SCAN gives LiAgTaNbO6 [R3] an average volume per atom of 11.6 Å³ per atom.
r²SCAN gives rock-salt MgTe an average volume per atom of 26.3 Å³ per atom. When MgTe (P63mc) is measured, the volume is 33.00 Å³/atom (diffraction).
GGA-PBEsol gives CoSbS2Te2 [P-6m2] an average volume per atom of 21.2 Å³ per atom.
PBE+U gives EuB4O7 [Pmn21, orthorhombic] an average volume per atom of 8.7 Å³ per atom. In the lab, it shows a volume of 8.41 Å³/atom (diffraction).
GGA-PBEsol gives CuGaW2O8 [C2/c] (+1% biaxial strain in the (100) plane) an average volume per atom of 10.8 Å³ per atom.
GGA-PBE gives SnPbSeTe [P4/mmm, tetragonal] (at p = 2 GPa) an average volume per atom of 30.9 Å³ per atom.
r²SCAN predicts that InBN2 [Cm, monoclinic] (ε_[010] = +1%, uniaxial) has an average volume per atom of 11.4 Å³ per atom.
GGA-PBE gives hexagonal BaVSe3 [P63/mmc] (spins ferromagnetic) an average volume per atom of 25.5 Å³ per atom. In the lab, BaVSe3 (P63/mmc) shows a volume of 24.87 Å³/atom (diffraction).
PBE+U predicts that Rh20GdCa3Sb6 [R3m, rhombohedral] has an average volume per atom of 17.6 Å³ per atom.
MS2 gives InP [P63/mmc, hexagonal] an average volume per atom of 20.7 Å³ per atom. As measured, InP (F-43m) has a volume of 25.03 Å³/atom (diffraction).
PET-MAD-S 1.6 (machine-learned potential) predicts that 2H-CuGaO2 [P63/mmc] has an average volume per atom of 10.9 Å³ per atom. When CuGaO2 (R-3m) is measured, the volume is 11.32 Å³/atom (diffraction).
WC predicts that ZrNbN2 [I41/amd] has an average volume per atom of 11.2 Å³ per atom.